Crystal  Symmetry  Case  Theory  Remark  Largest single-site spin moment (m_max) [Bohr magnetons]  experiment
NaCoAs3O9  Cc  -  r2SCAN meta-GGA  -  2.720  -
CoZn5O6  Cm  -  r2SCAN meta-GGA  not the ground state  2.432  -
In3MnFe2O9  Cmcm, orthorhombic  -  PBE+U  -  4.230  -
SrNi3V4O12  P-1, triclinic  -  r2SCAN meta-GGA  -  1.630  -
Bi2FeAlO6  P4/mmm  -  SCAN  doubtful  3.966  -
MnTiO2Br2  Pmm2, orthorhombic  -  vdW-DF-cx  -  4.255  -
KCoF3  P4/mmm  -1% uniaxial strain along [100]  HSEsol  -  2.768  unstrained KCoF3 (P4/mmm): ordered moment 3.33 μB (powder, for Co, neutron diffraction)
NiSnO3  R-3  -  AM05  -  1.548  -
Mn4ZnO8  C2/m, monoclinic  -  GGA-PBE  -  3.379  -
KLi7Mn2O6  C2/m, monoclinic  -  PBE+U  -  4.450  -
Cd2MnO4  Fmmm, orthorhombic  at 5 GPa  r2SCAN meta-GGA  -  2.675  -
MgNiO2  C2/m, monoclinic  -0.75% biaxial strain in the (001) plane  r2SCAN+rVV10  -  1.668  -